r²SCAN predicts that Mn2Zn5Ga [Pbam] has a volume of 14 Å^3/atom.

MACE-MPA-0 (machine-learned potential) predicts that Mn2Al [I4/mmm, #139] has a volume of 12 Å^3/atom.

r²SCAN gives LaAlC [Cmcm, #63] a volume of 19 Å^3/atom.

r²SCAN gives Sc4GeTe3 [Cmmm] (Immm order with 42% unlike pairs) a volume of 25 Å^3/atom.

PET-OMat-S (machine-learned potential) gives RuAl5Cu2 [P-6m2, #187] a volume of 15 Å^3/atom.

r²SCAN gives ZrPd7 [Fm-3m, #225] (P = 3 GPa) a volume of 15 Å^3/atom.

GGA-PBEsol predicts that Ti2Ta3V3 [Immm, #71] (P = 20 GPa) has a volume of 14 Å^3/atom.

GGA-PBEsol gives FeCo2Sn [P4/mmm, #123] (+0.8% (001) biaxial strain) a volume of 13 Å^3/atom.

GGA-PBEsol gives CuGeF4 [C2/c, #15] (P = 3 GPa) a volume of 12 Å^3/atom.

r2SCAN+SOC predicts that A15 Nb3Pt [Pm-3n, #223] (-3% (110) biaxial strain) has a volume of 17 Å^3/atom. When unstrained Nb3Pt (Pm-3n) is measured, the volume is 17.13 Å³/atom (diffraction).

GGA-PBEsol gives Sr2CaLaNi8 [R3m, #160] (P = 12 GPa) a volume of 14 Å^3/atom.

GGA-PBEsol predicts that LaAuGe [P6_3mc, #186] has a volume of 23 Å^3/atom. Measurements on it find a volume of 23.45 Å³/atom (diffraction).

r²SCAN predicts that SrNiCoSn2 [P4/nmm] (+0.5% biaxial strain in the (001) plane) has a volume of 21 Å^3/atom.

MACE-MPA-0 (machine-learned potential) predicts that cubic GeTe [Fm-3m] has a volume of 27 Å^3/atom. In the lab, GeTe (Fm-3m) shows a volume of 26.81 Å³/atom (diffraction).

r2SCAN-L predicts that CoPdGeSi3 [R3m, #160] has a volume of 15 Å^3/atom.

r²SCAN predicts that GaAl2B2Sb5 [R3m] (R3m order with 10% unlike pairs) has a volume of 25 Å^3/atom.

GGA-PBEsol gives Ta8Hg [I4/mmm] a volume of 18 Å^3/atom.

EAM (force field) predicts that PtCo8 [I4/mmm] has a volume of 11 Å^3/atom.

r²SCAN gives HgZn4S3Se2 [Imm2, #44] a volume of 22 Å^3/atom.

GGA-PBEsol gives monoclinic barium bismuthate [C2/m, #12] a volume of 16 Å^3/atom. In the lab, BaBiO3 (C2/m) shows a volume of 16.42 Å³/atom (diffraction).

GGA-PBEsol gives Na2AlGaTe4 [Pc] a volume of 33 Å^3/atom.

GGA-PBEsol predicts that Tl2BaPb2Te4 [C2/m, #12] has a volume of 36 Å^3/atom.

EAM (force field) predicts that CoNi4Ag3 [P4mm, #99] has a volume of 14 Å^3/atom.

HSE06+D3 gives tetrafluoroethylene [P2_1/c, #14] (P = 4 GPa) a volume of 11 Å^3/atom.